Formula & Space group & System & observed & Theory & Remark & Result \\
\hline
W₃N₈ & Cmmm & - & - & DFT (PBE) & - & a 6.667 angstrom; b 10.41 angstrom; c 3.903 angstrom; volumetric mass density 8.138 g cm⁻³; mean nearest-neighbor separation 1.967 angstrom; shortest W–neighbor distance in the first coordination shell 1.951 angstrom \\
Cu₂CoSiS₄ & I4̄2m & - & a = 5.27, c = 10.327 Å (stannite, 300 K), density 3.9764 g/cm³ (tetragonal, calculated from X-ray cell) & DFT (PBE) & not the ground state & a 5.208 angstrom; c 10.51 angstrom; volumetric mass density 3.988 g cm⁻³; mean nearest-neighbor separation 2.220 angstrom \\
ZnGeCS & Pmm2 & - & - & DFT (PBEsol) & - & a 3.342 angstrom; b 3.563 angstrom; c 5.193 angstrom; volumetric mass density 4.889 g cm⁻³; mean nearest-neighbor separation 2.066 angstrom \\
RbNiZn3F9 & P-6c2 & - & - & PBE+U & - & a 7.299 angstrom; c 11.20 angstrom \\
Na₂PdC₂ & P3̄m1 & (0001)-plane biaxial strain: -1% & unstrained Na2PdC2 (P-3m1): a = 4.464 Å (powder diffraction) & DFT (PBEsol) & - & a 4.414 angstrom; c 5.216 angstrom; volumetric mass density 3.329 g cm⁻³; mean nearest-neighbor separation 1.942 angstrom; shortest Pd–neighbor distance in the first coordination shell 1.973 angstrom; first-shell Pd bond distance (max.) 1.973 angstrom \\
Fe3Co2Mn & P-3m1 & +0.5% biaxial strain in the (0001) plane & - & DFT (PBEsol) & - & a 3.974 angstrom; c 4.826 angstrom; volumetric mass density 8.563 g cm⁻³; mean nearest-neighbor separation 2.410 angstrom; shortest Co–neighbor distance in the first coordination shell 2.409 angstrom; first-shell Co bond distance (max.) 2.432 angstrom \\
Fe₂TiO₅ & Cmc2₁ & +3% strain applied along the [100] axis & unstrained Fe2TiO5 (pseudobrookite, Cmcm): density 4.406 g/cm³ (X-ray) & DFT (PBE) & - & a 3.850 angstrom; b 9.887 angstrom; c 9.880 angstrom; volumetric mass density 4.231 g cm⁻³; mean nearest-neighbor separation 1.942 angstrom; shortest Ti–neighbor distance in the first coordination shell 1.889 angstrom \\
WMoO6 & P21/m & at 8 GPa & - & DFT (PBE) & - & a 6.564 angstrom; b 5.261 angstrom; c 6.564 angstrom; volumetric mass density 5.741 g cm⁻³; mean nearest-neighbor separation 1.804 angstrom; first-shell O bond distance (max.) 1.889 angstrom \\
MgCd2S3 & P63mc & - & - & r2SCAN meta-GGA & - & a 4.116 angstrom; c 20.04 angstrom; volumetric mass density 3.901 g cm⁻³; mean nearest-neighbor separation 2.497 angstrom; shortest S–neighbor distance in the first coordination shell 2.448 angstrom; first-shell S bond distance (max.) 2.552 angstrom \\
NiCu & Cmmm & pressurized to 3 GPa & - & DFT (PBE) & - & a 2.603 angstrom; b 4.136 angstrom; c 4.152 angstrom; volumetric mass density 9.082 g cm⁻³; mean nearest-neighbor separation 2.444 angstrom; shortest Ni–neighbor distance in the first coordination shell 2.444 angstrom \\
CrVAs₂ & P3̄m1 & - & - & DFT (PBEsol) & - & a 3.495 angstrom; c 5.827 angstrom; volumetric mass density 6.810 g cm⁻³; mean nearest-neighbor separation 2.479 angstrom \\
YSc6InN8 & C2/m & at 6 GPa & - & DFT (PBE) & - & a 10.17 angstrom; b 4.558 angstrom; c 9.059 angstrom; volumetric mass density 5.170 g cm⁻³; mean nearest-neighbor separation 2.228 angstrom; shortest Sc–neighbor distance in the first coordination shell 2.187 angstrom \\
corundum-type Ga₂O₃ & - & pressurized to 2 GPa & Ga2O3 (corundum, R-3c) at ambient pressure: density 6.44 g/cm³ (calculated from unit cell); Ga2O3 (α (corundum type), R-3c) at ambient pressure: a = 4.979, c = 13.429 Å (297 K, X-ray diffraction) & DFT (PBEsol) & - & a 4.993 angstrom; c 13.41 angstrom; volumetric mass density 6.452 g cm⁻³; mean nearest-neighbor separation 1.926 angstrom \\
MoReTe₄ & - & ultrathin sheet, +2.4% uniaxial strain along the shortest lattice vector & - & DFT (PBEsol) & - & a 3.428 angstrom; b 6.108 angstrom; mean nearest-neighbor separation 2.679 angstrom; thickness between the outermost atoms 3.985 angstrom; shortest Mo–neighbor distance in the first coordination shell 2.721 angstrom; first-shell Mo bond distance (max.) 2.972 angstrom \\
PbBi₂Te₄ & - & ultrathin sheet & - & r2SCAN meta-GGA & - & a 4.458 angstrom; mean nearest-neighbor separation 3.142 angstrom; thickness between the outermost atoms 11.36 angstrom \\
Na5LiS6 & Amm2 & - & - & DFT (PBE) & - & a 5.317 angstrom; b 13.13 angstrom; c 7.578 angstrom; volumetric mass density 1.973 g cm⁻³; mean nearest-neighbor separation 2.499 angstrom; shortest Li–neighbor distance in the first coordination shell 2.710 angstrom \\